Simulation summary

Experiment gives LaS (Fm-3m) a density of 5.61 g/cm³ (cubic, 298 K) and a = 5.854 Å. We ran DFT (PBE) on B1 LaS and found that its calculated density is 5.591 g/cm^3, its mean nearest-neighbor separation is 2.939 Å, its a-axis lattice constant is 5.878 Å and its average La-site bond length (6 nearest neighbors) is 2.939 Å.
We ran DFT (PBEsol) on TaCoAl2 (P4/mmm, no. 123) and found that its calculated density is 8.674 g/cm^3, its mean nearest-neighbor separation is 2.702 Å, its a-axis lattice constant is 3.821 Å, its c is 3.853 Å and its average Ta-site bond length (12 nearest neighbors) is 2.709 Å.